The (0001) surface of Ir2Si3 (space group P63/mmc) was studied in DFT-r2SCAN, where its γ$_{surf}$ equals 1.45 J m⁻². Within an index that was given by hand, GdNiAl$_{2}$ (space group Cmcm) (gap: HSE06, wavelength: 193, period: 100, width: 30, height: 150) (remark: with an index that was given by hand) is found to have a wire-grid extinction ratio (ER) at λ = 193 nm of 7.1 dB, a transmission of the wire grid at 193 nm of 24 %, an index of refraction of the film at 193 nm of 0.78 and a film extinction coefficient at 193 nm of 1.79. Within DFT-HSE06, BaMn$_{2}$O$_{4}$ (space group P2$_{1}$/m) (remark: without scattering by spins) is found to have a κ$_{lat}$ (a axis, 300 K, HSE06 BTE) of 9.97 W/m·K, a κ$_{lat}$ along the b axis at 300 K from the phonon Boltzmann equation in HSE06 of 3.13 W/m·K, a BTE-predicted c-direction phonon thermal conductivity κ$_{ph}$ at 300 K in HSE06 of 2.98 W/m·K, an orientation-averaged phonon thermal conductivity at 300 K excluding phonon-isotope scattering (BTE with the HSE06 hybrid functional) of 5.29 W/m·K and a maximum directional lattice thermal conductivity κ$_{lat}$ at T = 300 K (BTE with HSE06 force constants) of 9.97 W/m·K. The (310) face of Sc$_{3}$ZrN$_{3}$ (space group I$\bar{4}$3m) was studied in DFT-r2SCAN, where its WF equals 2.67 eV. Within DFT-r2SCAN, the (001) face of Cu$_{2}$MgSnS$_{4}$ (space group I$\bar{4}$2m) is found to have a γ$_{surf}$ of 0.36 J m⁻². Ni$_{5}$Zn$_{2}$Sb (space group I4/mmm) was studied in DFT-r2SCAN, where its ratio of the second-largest to the largest principal plasma energy equals 0.85, its integrated solar absorptance A$_{sol}$ of an optically flat surface equals 39 %, its light transmittance τ$_{v}$ of a layer of thickness 10 nm under daylight illumination equals 32 %, its localized surface plasmon resonance quality factor −ε$_{1}$/ε$_{2}$ at 633 nm equals 0.50, its reflectance R at λ = 633 nm equals 62 % and its reflectance difference between polarizations at 633 nm equals 8 points. Within PBEsol, with HSE06's band energies, ordered BeSiSb$_{1.5}$P$_{0.5}$ (space group C2) is found to have a μ$_{h}$ (best axis, full matrix elements) of 2600 cm2/V·s, an absolute value of the Seebeck coefficient S at p = 10¹⁸ cm⁻³ (p-type, same model) of 300 μV/K, a HSE06 valence-band density-of-states mass of 0.32 m0, an electron weighted mobility μ$_{w}$ (mobility × DOS mass^(3/2)) of 200 cm2/V·s, a p-type weighted mobility μ$_{p}$(m$_{d}$*/m$_{0}$)^(3/2) of 290 cm2/V·s and an ambipolar mobility μ$_{a}$ of 964 cm2/V·s. Within HSE06, on the structure from r2SCANh, rhombohedral CdTiO$_{3}$ is found to have an ion-clamped dielectric constant from the HSE06 hybrid functional of 4.73. Within r2SCAN, from the optical spectrum, Ca$_{3}$Pt$_{4}$Zn$_{7}$ (space group C2/m) is found to have an ω$_{p}$,intra of 4.01 eV. Within DFT-r2SCAN, ZrO2 (space group P42/nmc) is found to have a density of 6.04 g/cc and a cohesive energy of 7.51 eV per atom. Measurements on it find a density of 6.1 g/cm³ (tetragonal). Measurements on ZrO2 (monoclinic, P21/c) find a cohesive energy of 7.562 eV per atom (0 K). Within r2SCAN+rVV10, Li$_{2}$ZnGeO$_{4}$ (space group Pc) is found to have a κ$_{ph}$,a (300 K, r2SCAN BTE) of 15.61 W/m·K, a κ$_{lat}$,b (300 K, BTE, r2SCAN) of 13.51 W/m·K, a c-axis κ$_{lat}$ at 300 K from first-principles Boltzmann transport (r²SCAN) of 13.88 W/m·K, a phonon MFP at 50% of cumulative κ$_{L}$ at 300 K from the Boltzmann transport equation with r2SCAN of 114.3 nm, an isotope-pure κ$_{ph}$ at T = 300 K, averaged over directions (BTE, r2SCAN) of 14.66 W/m·K and a four-phonon scattering rate of heat-carrying phonons normalized to their total rate at 300 K (Boltzmann equation, r2SCAN functional) of 4.6 %. Within DFT-r2SCAN, Cu2SiSe3 (space group Cc) is found to have an average volume per atom of 20.7 A^3/atom. LaTeCl (space group Pnma) was studied in a photodiode's simulation (drift-diffusion, with HSE06's gap and AMSET on r2SCAN's bands), where its PD bandwidth equals 1.85 GHz, its η × f$_{3dB}$ equals 1.85 GHz, its saturation current density J$_{sat}$ equals 151.2 A/cm² and its quantum efficiency under 355 nm illumination equals 100 %. Within DFT-HSE06, Cs$_{2}$LiNbTe$_{4}$ (space group Fddd) is found to have a computed lowest direct bandgap of 1.78 eV. Within r2SCAN's bands fitted to HSE06's (with spin-orbit coupling), Al$_{2}$TeS$_{2}$ (space group I4$_{1}$md) is found to have a band-gap energy of the bands employed, from HSE06 with spin-orbit coupling (SOC) of 3.44 eV. Mg$_{3}$UN$_{4}$ (space group Cmmm) was studied in DFT-r2SCAN, where its net spin moment equals 0.00 Bohr magnetons per atom. Within DFT-r2SCAN, the (20$\bar{3}$) face of CrSb$_{2}$S$_{4}$Br (space group C2/m) is found to have a γ$_{surf}$ of 0.13 J m⁻². Within DFT-r2SCAN, MgB$_{7}$ (space group Imma) is found to have a computed bandgap energy of 1.69 eV. As measured, it has a band gap of 1.9 eV (single crystal, UV-vis spectroscopy). The (110) surface of Sr4V4O11 (space group C2) was studied in DFT-r2SCAN (remark: may be polar), where its γ$_{surf}$ equals 1.06 J m⁻². Within the Bethe-Salpeter equation for an X-ray absorption spectrum (on r2SCAN's bands), cubic perovskite RbMgF3 (space group Pm-3m) is found to have a X-ray absorption cross section at the first maximum of the fluorine K edge from the Bethe–Salpeter equation of 2.01 Mb. The (103) face of InGe$_{2}$Te$_{3}$ (space group Immm) was studied in r2SCAN+rVV10, where its γ$_{surf}$ equals 0.35 J m⁻². The (110) face of Li$_{2}$In$_{2}$GeS$_{6}$ (space group Cc) was studied in r2SCAN+rVV10 (remark: may be polar), where its γ$_{surf}$ equals 0.51 J m⁻². Within Boltzmann equation in r2SCAN+U, Ba$_{2}$Cu$_{7}$(AsO$_{4}$)$_{6}$ (space group P$\bar{1}$) is found to have a wave-like tunneling fraction of the lattice thermal conductivity at 300 K from the Boltzmann transport equation with r2SCAN+U of 23.19 % and a mean relative phonon linewidth at 300 K (BTE, r2SCAN+U) of 2.68 %. Within time-dependent r2SCAN, K3NaRu2O8 (space group C2/c) is found to have a TDDFT principal electron energy-loss peak position of 30.1 eV. La$_{3}$BiS$_{6}$ (space group P2$_{1}$/m) (temperature: 300) was studied in DFT-r2SCAN, where its c-axis κ$_{lat}$ at 300 K from first-principles Boltzmann transport (r²SCAN) equals 0.80 W/m·K. Within r2SCAN0, Cd3BeTe4 (space group P-43m) is found to have an average volume per atom of 31.2 A^3/atom. Within Boltzmann equation in r2SCAN+rVV10, with Ga's mass set to 209, Sc2GaP (space group Cmcm) (temperature: 300, grain: 20, mass of: Ga, mass: 209.0) (remark: without scattering by electrons; metallic, and in good metals electrons carry most of the heat; the lattice part leaves out scattering by electrons, so may be too high) is found to have a b-axis lattice thermal conductivity at 300 K (BTE, r2SCAN) with the atomic mass of one element changed of 3.96 W/m·K, a c-axis lattice thermal conductivity at 300 K from the Boltzmann transport equation in r2SCAN with the atomic mass of one element altered of 13.89 W/m·K and a mean phonon thermal conductivity κ$_{ph}$ for 20 nm grains at 300 K from the Boltzmann transport equation with r2SCAN force constants and an altered mass for one atomic species of 3.79 W/m·K. Within r2SCANh, ordered Ba$_{0.25}$Ca$_{0.75}$TiO$_{3}$ (space group P4/mmm) is found to have a computed E$_{g}$^SOC of 3.06 eV, a density of 4.56 g/cc and a decomposition energy (negative if stable) of 53 meV per atom. Dy3GaO6 (space group Cmc21) was studied in Boltzmann equation in r2SCAN, where its r2SCAN BTE coherent share of κ$_{lat}$ at 300 K equals 5.71 %, its anisotropy factor κ$_{lat}$(max)/κ$_{lat}$(min) at T = 300 K from the BTE with the r2SCAN meta-GGA equals 1.49, its 300 K lattice thermal conductivity (LTC) in the lowest-κ direction from r2SCAN Boltzmann transport calculations equals 4.91 W/m·K, its mean ratio of phonon line width to phonon frequency at 300 K (DFT-BTE, r2SCAN) equals 1.83 % and its average lattice thermal conductivity at 300 K (r2SCAN) equals 6 W/m·K. Within r2SCAN+rVV10, the (110) face of HfZn (space group Pm$\bar{3}$m) is found to have a WF of 4.37 eV. ZrTi$_{2}$N$_{4}$ (space group Pnma) was studied in DFT-HSE06, where its computed lowest direct bandgap equals 1.50 eV, its computed E$_{g}$^SOC equals 1.45 eV, its density equals 5.41 g/cc and its decomposition energy (negative if stable) equals 87 meV per atom. Hf3O3N2 (space group Cmcm) was studied in DFT-r2SCAN, where its net spin moment equals 0.00 Bohr magnetons per atom.